With LDA (VWN), we obtain for a sheet of LaTe3 in Cmcm (1 layer) (remark: doubtful) a DOS near EF (about ±0.2 eV) of 0.240 states/eV per atom.

With LDA, we obtain for monoclinic PtSnS4 in C2/m a me* of 0.39 m_0.

Measurements on TiO2 (P42/mnm) find a volume of 10.39 Å³/atom (300 K, diffraction). Calculations on hexagonal TiO2 in P6_222 with SevenNet-0 (machine-learned potential) yield a volume of 20 Å^3/atom.

With r2SCAN, we obtain for Ga3AlP4 in Amm2 a volume of 20 Å^3/atom.

Calculations on Pb4S3Se in Pmmm with PBEsol yield a formation energy from the elements of -0.5 eV per atom.

Calculations on a neutral vacant S site (Va_S) (site 2 of 2) in trigonal Hf3S4Se2 in P-3m1 (36-atom simulation cell, with respect to the elemental phases) with AM05 (remark: doubtful: it includes the strain energy of another functional's geometry) yield a formation energy of 4.3 eV.

With PBEsol, we obtain for a neutral vacant W site (Va_W) in monoclinic WTi in P2_1/m (32-atom supercell) a DOS near EF (about ±0.4 eV) of 1.217 states/eV per atom.

Calculations on Al4N3P in P3m1 with PBEsol yield a cell parameter a of 3.265 Å and a cell parameter along the c axis of 10.81 Å.

In experiments on MgO (Fm-3m), the electron affinity is 1.2 eV. With HSE06@PBE, we obtain for the (11-20) surface of h-BN-type MgO (8.7 Å thick film) an EA of 2.0 eV.

Calculations on rhombohedral ordered AlSb0.5P0.5 in R3m with r2SCAN yield a theoretical band gap Eg of 0.8 eV.

With PBE+D3(BJ), we obtain for neutral Bi on the Pd site (Bi_Pd) in beta-PdBi2 (27-atom supercell, Pd-rich conditions) a formation energy of 2.7 eV.

Calculations on the (11-20) surface of Sn2SSe in R-3m (4.1 Å film) with PBEsol yield an IP of 4.9 eV.

Calculations on neutral Al on the Co site (Al_Co) in tetragonal AlCo2Nb in P4/mmm (32-atom simulation cell, with respect to the elemental phases) with PET-OMat-S (machine-learned potential) yield a formation energy of 0.4 eV.

Calculations on monoclinic TaV2TiO8 in Pm with r2SCAN yield a magnetization M of 0.2 μB per atom.

With PBE, we obtain for a (111) film of CoSi2 (~12 Å thick, outermost Si replaced by W) (remark: doubtful) a maximum site-projected spin moment of 0.251 Bohr magnetons.

Calculations on the (11-20) surface of rhombohedral ordered InP0.5As0.5 in R-3m (5.9 Å thick film) with LDA yield a DOS near EF (about ±0.2 eV) of 0.806 states/eV per atom.